First-principles data

Task: estimate the HSE06 result for Mg₂Nb₂O₇ [C2/m, No. 12].
Answer: theoretical energy band gap 4.98 eV

Task: estimate the r2SCAN result for Hf₆NbCr₂In₃ [Cmmm, No. 65].
Answer: theoretical energy band gap 0.00 eV

Q: What does PBEsol give for Zr₃Ti [Pm3̄m, No. 221]?
A: The theoretical energy band gap is 0.00 eV.
Experiment gives Ti0.25Zr0.75 (alloy, α (hcp), P63/mmc) a band gap of 0 eV (a metal, no gap).

Q: What does mBJ give for GaAl₂As₃ [C222₁, No. 20]?
A: The theoretical energy band gap is 2.17 eV.

Q: What does HSE06 give for D022 TaPd3 [I4/mmm] (-1.5% biaxial strain in the (001) plane)?
A: The theoretical energy band gap is 0.00 eV.

Q: What does PBE0-1/3 give for Sc₂AlN₃ [I4/mmm, No. 139]?
A: The theoretical energy band gap is 2.68 eV.

Q: What does HSE06 give for Pd₃Al [P4/mbm, No. 127]?
A: The theoretical energy band gap is 0.00 eV.

Q: What does HSE06 give for cooperite (PtS) (-1.5% uniaxial strain along [100], other dimensions held)?
A: The theoretical energy band gap is 1.62 eV.
Experiment gives unstrained PtS (P42/mmc) an optical gap of 1.4 eV (at an unstated temperature, by diffuse reflectance).

Q: What does HSE06 give for CdSnZn₂Te₄ [C2/m, No. 12] (+3% biaxial strain in the (010) plane, other dimensions held)?
A: The theoretical energy band gap is 0.00 eV.

Q: What does TPSS give for Ca2P2O7 [C2/m]?
A: The theoretical energy band gap is 5.78 eV.
In the lab, Ca2P2O7 (phase not stated) shows an optical gap of 8.3 eV.

Task: estimate the WC result for TiSi2C3 [P3m1].
Answer: theoretical energy band gap 1.21 eV

Task: estimate the HSE06 result for β-PtI₂.
Answer: theoretical energy band gap 2.15 eV

Q: What does r2SCAN give for CdSiN₂ [I4̄2d, No. 122] (at 20 GPa)?
A: The theoretical energy band gap is 2.70 eV.

Task: estimate the LDA result for InGa₂P₃ [Cmc2₁, No. 36].
Answer: theoretical energy band gap 1.04 eV

Q: What does r2SCANh give for CaCuTeF [P4/nmm, No. 129] (+1.5% biaxial strain in the (001) plane)?
A: The theoretical energy band gap is 2.80 eV.

Task: estimate the M05 result for SrCaBr₄ [P2/m, No. 10].
Answer: theoretical energy band gap 6.73 eV

Q: What does HSE06 give for YSc₂AlN₄ [Cmmm, No. 65] (+2.4% biaxial strain in the (010) plane)?
A: The theoretical energy band gap is 1.27 eV.

Q: What does r2SCAN give for InBiTa₂O₈ [P1̄, No. 2]?
A: The theoretical energy band gap is 3.61 eV.

Task: estimate the HSE06 result for CdZnTe₂ [R3m, No. 160].
Answer: theoretical energy band gap 1.63 eV

Task: estimate the HSE06 result for TiTaMnNi [F4̄3m, No. 216] (-0.5% biaxial strain in the (001) plane).
Answer: theoretical energy band gap 0.00 eV

Task: estimate the evGW@r2SCAN result for CsKRb₂Mg₄P₄ [I4mm, No. 107] (-1% biaxial strain in the (100) plane).
Answer: theoretical energy band gap 3.00 eV

Q: What does r2SCAN+rVV10 give for VFeRhPt [Pmmm, No. 47] (+1% uniaxial strain along [001], other dimensions held) (remark: doubtful)?
A: The theoretical energy band gap is 0.00 eV.

Task: estimate the HSE06 result for NaAlS2 [C2/c].
Answer: theoretical energy band gap 4.52 eV

Q: What does DD-RSH-CAM give for CsLiSnBr₄Cl₂ [C2, No. 5] (-2% biaxial strain in the (001) plane)?
A: The theoretical energy band gap is 5.33 eV.